Simulation summary

[rev-vdW-DF2] Cd2AsI [I-42d] (remark: doubtful: it includes the strain energy of another functional's geometry): E_f = -0.35 eV per atom
[DFT-PBEsol] MgHgZn2S4 [R3m], +2.4% biaxial strain in the (0001) plane: energy relative to the unstrained structure = 8.564 meV/atom, average in-plane stress (tensile positive) = 2.610 GPa
[DFT-r2SCAN] Ba3SrTa2O9 [P-3m1], (10-10)-plane biaxial strain: +2.4%: cell volume per atom = 16.0 Å^3/atom [measured: unstrained Ba3SrTa2O9 (P63/mmc): volume = 16.34 Å³/atom (diffraction)]
[r2SCAN+D3(BJ)] antimony telluride [C2/m]: a = 7.387 Å, lattice parameter b = 4.260 Å, cell length c = 10.58 Å, mass density = 6.247 g/cm³, ⟨d_NN⟩ = 3.026 Å, average distance between Sb and its 6 nearest neighbours = 3.077 Å [measured: Sb2Te3 (rhombohedral, R-3m): density = 6.5 g/cm³]
[DFT-HSE06] AgGaCl3Br [P1], [100] axis strained by +2%, remaining dimensions unchanged (remark: without LO-TO splitting): ω_max(Γ) = 359 cm^-1
[rigid-ion Morse (force field)] GeSiO4 [Cmmm], -1% biaxial strain in the (001) plane: energy relative to the unstrained structure = 2.733 meV/atom, average in-plane stress (tensile positive) = -5.053 GPa
[DFT-PBEsol] AgAu2Cu9 [P-3m1]: near-Fermi-level density of states (DOS, window half-width ≈ 0.4 eV) = 0.269 states/eV per atom, G_Hill = 54.73 GPa, isotropic Young's modulus in the Voigt–Reuss–Hill (VRH) scheme = 147.8 GPa, single-crystal elastic constant C11 = 253.1 GPa, single-crystal elastic constant C12 = 125.3 GPa, single-crystal elastic constant C13 = 114.2 GPa
[DFT-r2SCAN] Ba2PdCuSb2 [P-6m2] (remark: doubtful): bulk resistivity at room temperature = 26.9 μΩ cm
[DFT-HSE06] inverse Heusler Fe2CoSi [F-43m], (001)-plane biaxial strain: -0.75% (remark: doubtful: the cells may be in different spin or electronic states, so their differences needn't come from the stated change; without LO-TO splitting): ω_max(Γ) = 351 cm^-1
[DFT-PBEsol] Mn2GaSi [P4/mmm], on the lattice of Mn2AlSi: near-Fermi-level density of states (DOS, window half-width ≈ 0.2 eV) = 0.930 states/eV per atom, average Fermi velocity = 2.861 10⁵ m/s, spin polarization ratio near the Fermi energy = -73.18 %, highest spin moment of any atom = 1.258 μB
[PET-OMat-S (machine-learned potential)] Sn3ZnSe4 [Amm2], on the lattice of Cd3ZnSe4: lowest zone-center optical phonon frequency (negative if imaginary) = -43.65 cm^-1
[DFT-PBEsol] MgZr2Zn [P4/mmm]: lowest zone-center optical phonon frequency (negative if imaginary) = 98.45 cm^-1, phonon-limited basal-plane resistivity at 300 K = 22.65 μΩ cm, phonon-limited electrical resistivity ρ_c at 300 K = 49.86 μΩ cm, λ = 0.578, electron mean free path (EMFP) at 300 K = 3.837 nm
[DFT-HSE06] CsRbK2Au2Sb2 [Pm], -1.5% biaxial strain in (001), no Poisson relaxation: calculated band-gap energy = 1.59 eV
[DFT-r2SCAN] Lu2HfO5 [C2/c] (remark: doubtful: two programs disagree under PBEsol): average electron effective mass = 1.68 m₀
[DFT-r2SCAN] Na2In3Br2Cl3 [Cm]: mass density = 3.673 g/cm³, ⟨d_NN⟩ = 2.888 Å, a = 14.31 Å, lattice parameter b = 4.314 Å, cell length c = 11.03 Å, lattice angle β of the conventional cell = 119.3 degrees
[DFT (LDA)] Al2Ga2P2AsSb [Pmm2]: E_f = -0.37 eV per atom